Task: estimate the r2SCAN meta-GGA result for Co3FeGe [Cmcm, #63] (under 6 GPa).
Answer: maximum first-shell bond length around germanium 2.440 Å and volumetric change -2.891 %

Q: What does HSE06+D3(BJ) give for C18H14O2S2 [P-1, #2] (under 4 GPa)?
A: The theoretical band gap is 1.02 eV.

Task: estimate the SCAN+rVV10 result for BeHgCd2Te4 [Cm, #8].
Answer: average electron effective mass 0.07 m₀

Q: What does HSE06 hybrid DFT give for Lu4Ac2O8IBr [I4/mmm, #139]?
A: The theoretical direct band gap is 3.081 eV.

Q: What does HSE06 hybrid DFT give for PbTiSr2O6 [R3, #146] (fixed Sr2ZrPbO6 cell) (remark: doubtful)?
A: The directionally averaged hole effective mass (harmonic mean) is 2.092 m₀.

Task: estimate the DFT (PBEsol) result for TiHf2N [Cmmm, #65].
Answer: lowest Γ-point phonon frequency excluding acoustic modes (imaginary reported as negative) 118.2 cm-1

Task: estimate the EV93 result for MoFeMn8Ti10 [I4/mmm, #139].
Answer: mean density of states in a window of roughly ±0.4 eV centred on EF 1.296 states/eV per atom

Task: estimate the DFT (PBEsol) result for Co8NiAg [P3m1] (+3% biaxial strain in the (11-20) plane, other dimensions held).
Answer: magnetization M 1.40 Bohr magnetons per atom

Task: estimate the DFT (PBEsol) result for Al5SiS4 [I4/m, #87] (remark: without LO-TO splitting).
Answer: top zone-centre optical mode 394 cm-1

Q: What does r2SCAN meta-GGA give for CsSiN [P4/nmm, #129]?
A: The theoretical band gap is 2.78 eV.

Task: estimate the DFT (PBEsol) result for L10 FeNi [P4/mmm, #123] ([001], [110] shear strain component = +2.25%).
Answer: mean nearest-neighbour distance 2.455 Å, shortest Ni–neighbor distance in the first coordination shell 2.455 Å and maximum first-shell bond length around nickel 2.511 Å

Task: estimate the r2SCAN meta-GGA result for ZnS [P63mc] (at 5 GPa).
Answer: unit-cell edge length a 3.738 Å, c 48.87 Å, theoretical density 4.377 g/cm^3, mean nearest-neighbour distance 2.289 Å, shortest Zn–neighbor distance in the first coordination shell 2.288 Å and maximum first-shell bond length around zinc 2.295 Å
In experiments on ZnS (16-layer polytype, P63mc) at ambient pressure, a = 3.82, c = 50.08 Å (diffraction). In experiments on ZnS (wurtzite 2H, P63mc) at ambient pressure, the density is 4.09 g/cm³ (X-ray density).

Q: What does r2SCAN meta-GGA give for PtCePO [P4/nmm, #129] (under 16 GPa)?
A: The volume is 14.6 Å3/atom.

Task: estimate the PET-MAD-S 1.6+D3(BJ) (machine-learned potential) result for C8H2I4O4 [C2/m, #12] (under 4.5 GPa).
Answer: volume 15.1 Å3/atom

Task: estimate the DFT (PBEsol) result for CuLi7 [Cmmm, #65] (fixed Ag7Cu cell).
Answer: bulk modulus B0 23 GPa

Q: What does r2SCAN+rVV10 give for Mo4SeTe7 [P3m1, #156] ((0001) biaxial strain, ε = -3.6%)?
A: The volume is 23.8 Å3/atom.

Q: What does HSE06 hybrid DFT give for Zr2Y2O7 pyrochlore?
A: The theoretical direct band gap is 4.527 eV.

Task: estimate the HSEsol result for MoSn2S5Se [P3m1].
Answer: theoretical band gap 0.00 eV

Q: What does optB88-vdW give for PbNi4Ca4 [C2/m, #12] (remark: doubtful: it includes the strain energy of another functional's geometry)?
A: The formation energy is -0.29 eV per atom.

Q: What does r2SCANh give for SnAl2MgO6 [P-3m1, #164] (under 1.5 GPa)?
A: The theoretical band gap is 1.56 eV.

Task: estimate the MGGAC result for Ni9Rh2Cr [P4/mmm, #123].
Answer: mean density of states in a window of roughly ±0.4 eV centred on EF 1.051 states/eV per atom, spin polarization near the Fermi level -34.78 % and max. atomic spin moment ms 2.713 Bohr magnetons

Task: estimate the DFT (PBEsol) result for Ag4Pd4La3 [Immm, #71] (fixed La3Pd4Zn4 cell).
Answer: bulk modulus B0 130 GPa

Task: estimate the PBEsol+D3(BJ) result for In2ZnSe4 [P-42m, #111].
Answer: average electron effective mass 0.12 m₀

Q: What does DFT (PBEsol) give for Ga3OsMg2 [R-3m, #166]?
A: The elastic stiffness constant C33 is 266.4 GPa, the elastic stiffness constant C44 is 80.50 GPa, the highest Γ-point phonon frequency of the simulation cell is 313.1 cm-1, the Voigt-Reuss-Hill Poisson ratio ν_VRH is 0.255, the polycrystalline longitudinal sound velocity is 5.102 km/s and the transverse elastic wave velocity in the polycrystal is 2.925 km/s.